Simulation summary

MACE-MPA-0 (machine-learned potential) run on AlSb (P6_3/mmc), ε_biax = -1% in the (0001) plane (remark: without LO-TO splitting) finished: highest Γ-point phonon frequency = 222 cm^-1; vs measured: unstrained AlSb (F-43m): highest zone-centre phonon = 319 cm⁻¹ (infrared reststrahlen reflectivity)
DFT-PBEsol run on TiRuAl2 (F-43m) (remark: without LO-TO splitting) finished: highest Γ-point phonon frequency = 381 cm^-1